We ran HSE06 on Na2InCl5 in Cmcm and found that its computed energy gap is 4.2 eV.

Experimentally, InPS4 (I-4) has a band gap of 3.44 eV. We ran HSE06 on InPS4 in P21/c, #14 and found that its computed energy gap is 2.9 eV.

When In3AlSb4 (indium aluminum antimonide) in P-43m, #215 is calculated with GW (G0W0@r2SCAN), the computed energy gap is 0.8 eV.

We ran HSE06 on YbRuGe (ytterbium ruthenium germanide) in P4/nmm, #129 and found that its computed energy gap is 0.0 eV.

When FrZnGaF6 (francium zinc gallium fluoride) in Imma, #74 is calculated with HSE06, the computed energy gap is 6.4 eV.

When LiCuMn2O6 in Cm is calculated with r2SCAN+U, the computed energy gap is 1.0 eV.

We ran r2SCAN on Ba3YZr2O9 (barium yttrium zirconium oxide) in P-3m1, #164 and found that its computed energy gap is 0.0 eV.

When junitoite (CaZn2Si2O7·H2O) is calculated with HSE06, the computed energy gap is 5.5 eV.

When intermetallic BaMgSn2 in Pnma, #62 is calculated with HSE06, the computed energy gap is 0.0 eV.

When Ba2PdSe (barium palladium selenide) in Cmcm, #63 is calculated with HSE06, the computed energy gap is 0.0 eV.

When K2HAsO4·6H2O in Cc, #9 is calculated with HSE06, the computed energy gap is 6.3 eV.

When C5H9NO2PbS in P21, #4 is calculated with HSE06, the computed energy gap is 4.1 eV.